Computed values

Janus SnSSe (P3m1) | PBE0@PBE | calculated minimum direct band gap 2.581 eV
LiLaTi2O6 (I-42m), under 6 GPa | DFT (LDA) | calculated minimum direct band gap 2.140 eV
InGa4AlN6 (P3m1) | PW91 | calculated minimum direct band gap 0.954 eV
Ga4Al4As7Sb (Pm) | HSE06@PBE | calculated minimum direct band gap 1.160 eV
CaF2 (Fm-3m), biaxial ε∥ = -3%, (001) plane | HSE06@PBE | calculated minimum direct band gap 9.862 eV [experiment: unstrained CaF2 (Fm-3m): smallest direct gap = 12.1 eV (far-UV reflectance)]
SiC (P3m1), +3.38% shear deformation between [0001] and [1-100] | HSE06@PBE | calculated minimum direct band gap 3.820 eV [experiment: unstrained SiC (cubic, F-43m): smallest direct gap = 6.0 eV (300 K)]
zincblende ZnS (F-43m), biaxial ε∥ = +0.75%, (110) plane | HSE06@PBE | calculated minimum direct band gap 3.296 eV [experiment: unstrained ZnS (zincblende, F-43m): band gap = 3.66 eV (300 K)]
Ca3H2I4 (I4/mmm) | PBE0@PBE | calculated minimum direct band gap 4.991 eV
Cs2Se (P6_3/mmc) | GW (G₀W₀@PBE) | calculated minimum direct band gap 3.191 eV
LaScO3 (I4/mcm) | hybrid DFT (HSE06) | calculated minimum direct band gap 4.710 eV [experiment: LaScO3 (Pnma): band gap = 6.0 eV (onset of optical conductivity)]
ordered Sn0.5Ge0.5Se (Pmc2_1), -1.5% uniaxial deformation along [100] | HSE06@PBE | calculated minimum direct band gap 1.530 eV
vacancy-ordered double perovskite Cs2SnCl6 | DFT (r2SCAN) | calculated minimum direct band gap 3.191 eV [experiment: optical gap = 4.89 eV (powder, diffuse reflectance)]
InTe (P63/mmc) | DFT (r2SCAN) | calculated minimum direct band gap 0.717 eV [experiment: InTe (P63/mmc): band gap = 1.8 eV (film, 2 layers, scanning tunnelling spectroscopy)]
YNbO4 (P2_1), biaxial ε∥ = -3%, (001) plane | GW (G₀W₀@PBE) | calculated minimum direct band gap 4.305 eV [experiment: unstrained YNbO4 (C2/c): band gap = 4.1 eV (powder, absorption edge and luminescence excitation)]
GaAlAsSb (P3m1) | mBJ | calculated minimum direct band gap 0.950 eV
Mg2Zn2TeSe3 (Fmm2) | HSE06@PBE | calculated minimum direct band gap 2.381 eV